When graphite (carbon) in No. 194 (at a pressure of 8 GPa) is calculated with rev-vdW-DF2, the bulk modulus B is 221 GPa. As measured, C (graphite, P63/mmc) at ambient pressure has a bulk modulus of 35.8 GPa.
We ran PBEsol on rhombohedral ordered Mg0.5Zn0.5O in No. 166 and found that its bulk modulus B is 173 GPa.
When NbAs in I41md (at 5 GPa) is calculated with PET-OMAD-S (machine-learned potential), the bulk modulus B is 178 GPa. When NbAs (tetragonal, I41md) is measured, the bulk modulus is 180 GPa (high-pressure XRD).
We ran MACE-MPA-0 (machine-learned potential) on monoclinic TiNbMo2 in No. 10 and found that its bulk modulus B is 212 GPa.
We ran PBEsol on rhombohedral elemental antimony (at a pressure of 1 GPa) and found that its bulk modulus B is 50 GPa. Experimentally, Sb (R-3m) at ambient pressure has a bulk modulus of 42 GPa (298 K).